Computed values

DFT-PBEsol gives the Hf-Ir compound Hf₇Ir (I4/mmm) a wavenumber of the lowest-lying optical phonon at the Brillouin zone centre (negative if imaginary) of 60.57 cm⁻¹.

OFR2 predicts that the Mo-Ir-Pt compound MoIrPt (I4mm) has a calculated energy gap of 0.0 eV.

optB86b-vdW gives the Ca-La-Cu compound CaLaCu (Cmcm) (remark: doubtful: it includes the strain energy of another functional's geometry) a formation energy of -0.1 eV/atom.

DFT (r2SCAN) gives the Sc-Cu-In compound ScCu₄In (F-43m) (+2.4% [001] uniaxial strain) a mass per unit volume of 7.891 g/cm^3, a mean nearest-neighbour (NN) spacing of 2.603 Å, a minimum first-shell distance around In of 2.892 Å, a longest In–neighbour distance in the first coordination sphere of 3.048 Å and an average strain perpendicular to the loading direction of -0.699 %.

DFT (r2SCAN) gives Ga₄SnO₈ (gallium tin oxide) (C2/m) (remark: without LO-TO splitting) a maximum zone-center phonon frequency (no LO-TO splitting) of 777 cm⁻¹.

DFT-PBEsol gives K₂H₆SiO₆ (R-3) a wavenumber of the lowest-lying optical phonon at the Brillouin zone centre (negative if imaginary) of 100.8 cm⁻¹, an average ε_∞ of 2.672, an isotropically averaged refractive index n(λ → ∞) of 1.635 and a Δn (n_e − n_o) of 0.019.

DFT (LDA) predicts that Sc3Ag2Ir (P-3m1) has a bulk elastic modulus of 128 GPa.

When unstrained V2O5 (P21/m) is measured, the highest zone-centre phonon is 1017 cm⁻¹ (powder, Raman spectroscopy). PET-OMAD-S+D3(BJ) (machine-learned potential) gives beta-vanadium pentoxide (P2₁/m) (under biaxial strain of -2.4% in the (001) plane) (remark: without LO-TO splitting) a maximum zone-center phonon frequency (no LO-TO splitting) of 1083 cm⁻¹.

MS2 gives the Mo-Rh-Pt compound Mo₃Rh₂Pt (P3m1) an electronic density of states near the Fermi level (within about 0.2 eV) of 1.041 states/eV per atom.

DFT (LDA) predicts that Sr₂HfZrO₆ (strontium hafnium zirconium oxide) (I4/m) has a m_h* (harmonic average over directions) of 2.387 m_e.

DFT (LDA) predicts that LaAu2ZnCd (F222) (remark: doubtful: it includes the strain energy of another functional's geometry) has an alloy formation enthalpy from the I4/mmm parent compounds LaAu₂Zn₂ and LaAu₂Cd₂ of 20.49 meV atom⁻¹.

optB88-vdW gives ordered MgS₀.₅Se₀.₅ (R-3m) (under biaxial strain of -1% in the (0001) plane) a strain energy of 1.774 meV atom⁻¹ and a mean in-plane stress σ_∥ (positive = tensile) of -1.515 GPa.